Simulation summary

| Formula | Space group | System | observed | Functional | Remark | Result |
|---|---|---|---|---|---|---|
| orthorhombic Li5NI2 | Immm | - | - | PET-OMAD-S+D3(BJ) (machine-learned potential) | - | E_f -1.02 eV/atom |
| monoclinic VTiRb4F10 | C2/m | - | - | r2SCAN | - | largest local magnetic moment (spin contribution) 2.178 μ_B |
| orthorhombic MgSr2Se3 | Immm | - | - | PBEsol | - | reciprocal of the direction-averaged inverse hole effective mass 0.393 m_0 |
| tetragonal Ba2AgLiTe2F2 | P-4m2 | - | - | LDA | - | cell volume per atom 23.0 Å³/atom |
| FePtSi | P63/mmc | on the lattice of FeNiSi | - | PBEsol+DMFT | - | largest lasting magnetic moment of any d shell in the paramagnetic regime 0.644 μ_B; largest instantaneous d-electron local moment 1.751 μ_B; QP mass enhancement 1.709 |
| In2Ga2P3As | Pm | +1.5% biaxial strain in the (001) plane | - | r2SCAN+rVV10 | - | cell volume per atom 23.9 Å³/atom |
| orthorhombic TaInO4 | Cmcm | (001) biaxial strain, ε = -0.8% | - | AM05 | - | computed VBM–CBM gap 3.11 eV |
| hcp Cu | - | - | Cu (Fm-3m): volume = 11.81 Å³/atom (diffraction) | LAK | - | cell volume per atom 12.2 Å³/atom |
| triclinic GaB4As3PSb | P1 | - | - | r2SCAN | doubtful | electron effective mass m* 0.30 m_0 |
| monoclinic C2HgN2Se2 | P21/c | - | - | HSE06+D3 | - | smallest first-neighbour distance of selenium 1.821 Å; maximum first-shell Se–neighbour separation r_max 1.821 Å |
| monoclinic Tl2S5 | C2/m | - | - | PET-MAD-S 1.6 (machine-learned potential) | - | E_f -0.15 eV/atom |
| cubic FeNaCs2Br6 | Fm-3m | - | - | PBEsol | not the ground state; doubtful | electron effective mass m* 2.24 m_0 |